Computed values

With SCAN+rVV10, we obtain for CaCl6Ti [R-3] a calculated bandgap of 2.42 eV.
Calculations on Ge2Ga2S5 [P-3m1] with HSE12s yield a calculated bandgap of 0.00 eV.
With MN15, we obtain for GaI4In2Na [P2/m] a calculated bandgap of 2.72 eV.
With HSE06, we obtain for GeH12SiSr2 [R-3m] (ε_biax = -1.2% in the (0001) plane) a calculated bandgap of 2.18 eV.
With HSE06, we obtain for Ba2SnTe3 [C2/c] (pressurized to 4.5 GPa) a calculated bandgap of 1.81 eV.
With HSEsol, we obtain for strontium stannate [P6_3mc] (pressurized to 15 GPa) a calculated bandgap of 4.57 eV. Experiment gives SrSnO3 (Pnma) at ambient pressure a band gap of 4.1 eV.
Calculations on CdPb5Se3Te3 [P3m1] with CAM-B3LYP yield a calculated bandgap of 3.15 eV.
With HSE06+D3, we obtain for alpha-oxygen [C2/m] (uniaxially strained by +2% along [010]) a calculated bandgap of 4.34 eV.
With vdW-DF, we obtain for Ba4CaTe5 [R-3m] (+3% biaxial strain in the (0001) plane) a calculated bandgap of 2.00 eV.
With AM05, we obtain for BiKMg2RbSb [Aem2] a calculated bandgap of 0.77 eV.
Calculations on AgMg4Pd2Rh [R-3m] with WC yield a calculated bandgap of 0.00 eV.
With HSE06, we obtain for γ-titanium aluminide [P4/mmm] (uniaxially strained by +1% along [001], zero transverse strain) a calculated bandgap of 0.00 eV. Experiment gives unstrained TiAl (phase not stated) a band gap of 0 eV (metallic, no gap).
Calculations on MnO6PdPt [P312] with revPBE0 yield a calculated bandgap of 3.10 eV.
Calculations on F6RaSn [R-3] with PBEsol yield a calculated bandgap of 5.10 eV.
Calculations on Nb2Si2Ti [P4/mbm] (ε_biax = -2.25% in the (001) plane) with PBEsol+DMFT yield a calculated bandgap of 0.00 eV.
With PBEsol+SOC, we obtain for thallium astatide [Fm-3m] a calculated bandgap of 0.65 eV.
Calculations on Cs2NiTeO6 [P-3m1] (at 8 GPa) with HSE06 yield a calculated bandgap of 3.18 eV.
Calculations on Pb3Se4 [C2/m] with r2SCAN yield a calculated bandgap of 0.00 eV.
Calculations on Be3MgS3Se [Pmm2] (at the lattice parameters of CdBe3S3Se) with B3PW91 yield a calculated bandgap of 4.18 eV.
With r2SCAN, we obtain for AgIn2NaTe4 [Pmm2] a calculated bandgap of 0.53 eV.
Calculations on Pt3PdSe8 [C2/m] with HSE06+D3(BJ) yield a calculated bandgap of 0.30 eV.
Calculations on Hf2S8SnZr [P2/m] with GW (G0W0@PBEsol) yield a calculated bandgap of 1.14 eV.
Calculations on YAG (Y3Al5O12) [Ia-3d] with r2SCAN yield a calculated bandgap of 5.10 eV. In experiments on it, the optical gap is 6.4 eV (garnet, single crystal).
Calculations on Mg2TaN3 [C2/c] (+1.5% uniaxial strain along [010], other dimensions held) with DD-RSH-CAM yield a calculated bandgap of 3.07 eV.